Simulation summary

| compound | space group | case | method | remark | calculated energy band gap [eV] | observed |
|---|---|---|---|---|---|---|
| TiWN | P31m | +2.4% biaxial strain in the (0001) plane, other dimensions held | DFT-PBE | - | 0.00 | - |
| Bi5SbSeTe8 | - | sheet, +0.75% uniaxial strain along a shortest lattice vector | PBE0@PBE | - | 1.73 | - |
| ZrTi2O6 | C222 | - | PBE0 | - | 6.02 | - |
| monoclinic ZrHfO4 | Pc | -0.5% [100] uniaxial strain | PBE0@PBE | - | 6.43 | - |
| tetragonal NbHf4N5 | I4/mmm | - | vdW-DF | - | 0.00 | - |
| orthorhombic MnThSe3 | Cmcm | - | DFT (LDA) | not the ground state | 0.00 | - |
| cubic NbKO3 | - | [001], [110] shear strain component = +0.75% | HSE03 | - | 2.49 | - |
| orthorhombic Hg3SeTe2 | C222 | - | HSE06+D3(BJ) | - | 0.00 | - |
| Al2SeS | - | sheet | HSEsol | - | 2.76 | - |
| cubic ZrPbO3 | - | at p = 8 GPa | LDA (VWN) | - | 2.35 | - |
| tetragonal AlGaO3 | I4/mcm | - | DFT-PBEsol | - | 0.53 | AlGaO3 (alloy, R-3c): band gap = 6.45 eV (film, XPS energy-loss onset) |
| tetragonal BiNaSSe | I41md | ε_biax = -1.5% in the (110) plane, all other strains zero | HSE06@PBE | doubtful: the k-points may have missed a band edge, or a crossing of bands | 0.99 | - |
| MnGa2O4 | Fd-3m | - | LDA+U | - | 1.77 | - |
| orthorhombic SnGeS2 | Pmn21 | lattice fixed to that of SnGeSe2 | HSEsol | - | 1.67 | - |
| NaCl-type KF | - | - | DFT-PBE | - | 6.79 | band gap = 10.9 eV |
| trigonal AlScN2 | P3m1 | - | AM05 | - | 3.30 | - |